PBEsol run on MoNa2O4 [Fd-3m, No. 227] (remark: doubtful) finished: electron effective mass = 4.25 m₀
rSCAN run on rock-salt BrLi [Fm-3m, No. 225] finished: volume = 20.7 A^3/atom [expt.: volume 20.81 Å³/atom (diffraction)]